Simulation summary

According to PBEsol, monoclinic CoLu (#11) has an atomic volume of 17.8 Å3/atom. At the PBEsol level, orthorhombic SnAl2GaCo4 (#47) shows an atomic volume of 12.3 Å3/atom. According to PBEsol+D3, tetragonal Ga3In2As5 (#119) has an atomic volume of 24.9 Å3/atom. At the MACE-MPA-0 (machine-learned potential) level, rhombohedral ScK3Cl6 (#148) (uniaxial strain ε = +1.6% along [0001]) shows an atomic volume of 32.1 Å3/atom. According to WC, rhombohedral IrLiSe2 (#166) (ε_biax = +3% in the (11-20) plane) has an atomic volume of 19.1 Å3/atom. When Ti2N (I41/amd) is measured, the volume is 12.58 Å³/atom (diffraction). At the LDA level, Ti2N (P-31m) shows an atomic volume of 11.6 Å3/atom. According to HSE06, ZrV3 (Fm-3m) has an atomic volume of 15.2 Å3/atom. Experiment gives Ta2O5 (Pmmm) a volume of 12.73 Å³/atom (diffraction). According to PET-MAD-S 1.6+D3(BJ) (machine-learned potential), orthorhombic Ta2O5 (#65) has an atomic volume of 13.7 Å3/atom. At the HSE06 level, Cs2NiO2 (I4/mmm) shows an atomic volume of 26.9 Å3/atom. At the rVV10 level, In4Se5S (Cm) shows an atomic volume of 26.5 Å3/atom. As measured, unstrained GaPO4 (P3121) has a volume of 12.60 Å³/atom (173 K, diffraction). At the r2SCAN level, GaPO4 (I-4) (+1% uniaxial strain along [110]) shows an atomic volume of 15.1 Å3/atom. At the MACE-MPA-0 (machine-learned potential) level, orthorhombic BiAuOTe (#67) (at 1.5 GPa) shows an atomic volume of 21.8 Å3/atom. At the LDA level, trigonal BAl2As3 (#156) shows an atomic volume of 19.3 Å3/atom. At the r2SCAN level, Ti2Te (P63/mmc) shows an atomic volume of 20.2 Å3/atom. According to HISS, InGa2BAs4 (Pm) has an atomic volume of 21.3 Å3/atom. At the MS-B86bl level, LiTaN2 (I-42d) shows an atomic volume of 13.4 Å3/atom.